Calculated properties

| formula | space group | system | expt. | functional | remark | result |
|---|---|---|---|---|---|---|
| NiSi | Pmmn | - | NiSi (Pnma): formation enthalpy -85.3 kJ/mol (298 K) | DFT (r2SCAN) | - | ΔEf -0.42 eV atom⁻¹ |
| Ir₂Ni₅Ga(110) | Fmmm, No. 69 | d_slab = 4.2 Å | - | HSE12s | doubtful: it includes the strain energy of another functional's geometry | surface energy 0.11 J/m^2 |
| Co₅NiSe₈ | I4̄m2, No. 119 | neutral V(Co) (4-fold site), 28 atoms per supercell | - | DFT (LDA) | - | N(E) within ~0.4 eV of EF 0.680 states/eV per atom |
| Bi₂OS₂ | Cmc2₁, No. 36 | - | Bi2OS2 (tetragonal layered, CeOBiS2 type, P4/nmm): band gap 0.99 eV (powder, diffuse reflectance) | evGW0@PBEsol | - | calculated electronic band gap 1.93 eV |
| Y₂PdAg | P4/mmm, No. 123 | - | - | DFT-PBEsol | - | lowest zone-center optical phonon frequency (negative if imaginary) 83.89 cm^-1 |
| Pd₂Ga₂Al | - | (101̄0)-oriented film, approximately 11 Å thick, indexed in the ordered unit cell, with Tl on the outermost Ga sites | - | TM | - | N(E) within ~0.2 eV of EF 0.418 states/eV per atom |
| GdCo₂Si₂ | I4/mmm, No. 139 | neutral V(Co), 40 atoms per supercell | - | DFT-PBEsol | - | N(E) within ~0.4 eV of EF 0.612 states/eV per atom; total spin magnetic moment of the cell 0.000 μB; largest local spin magnetic moment μ_spin 7.019 μB |
| ordered Cd₀.₂₅Zn₀.₇₅S₀.₅Te₀.₅ | Cm, No. 8 | Ag(Zn) (site 6 of 6), substituted fraction x = 1/12 | - | PBEsol+D3 | doubtful: it includes the strain energy of another functional's geometry | substitution energy 0.77 eV |
| haydeeite (MgH₆Cu₃O₆Cl₂) | - | neutral V(O), 36 atoms per supercell | - | N12 | - | total spin magnetic moment of the cell 4 μB; largest local spin magnetic moment μ_spin 0.579 μB |
| Ir₈Co(100) | I4/mmm, No. 139 | d_slab = 4.0 Å | - | DFT-PBEsol | - | magnetization M 0.27 Bohr magnetons per atom |
| Ca₅Zn₂Al | Fmmm, No. 69 | neutral V(Al), 32 atoms per supercell | - | r2SCAN+D3(BJ) | - | N(E) within ~0.4 eV of EF 0.813 states/eV per atom |
| RuPtNi₂Al₂ | P4mm, No. 99 | - | - | HISS | - | N(E) within ~0.4 eV of EF 0.525 states/eV per atom |
| ordered In₀.₆Al₀.₄As₀.₂Sb₀.₈(100) | I4̄m2, No. 119 | d_slab = 8.9 Å | - | r2SCAN+D3(BJ)-ATM | - | EA 3.96 eV |
| CrNiN2 | I-42d | (110) surface, 6.1 Å film | - | DFT (r2SCAN) | doubtful: it includes the strain energy of another functional's geometry | surface energy 1.89 J/m^2 |
| Mg₃Pb₄S₃Se₄ | Cm, No. 8 | As(Se) (site 4 of 4), substituted fraction x = 1/12 | - | AM05 | doubtful | total spin magnetic moment of the cell 0.002 μB; largest local spin magnetic moment μ_spin 0.000 μB |
| TiRuSi(010) | Pnma, No. 62 | d_slab = 3.9 Å | - | hybrid DFT (HSE06) | doubtful: it includes the strain energy of another functional's geometry | surface energy 2.35 J/m^2 |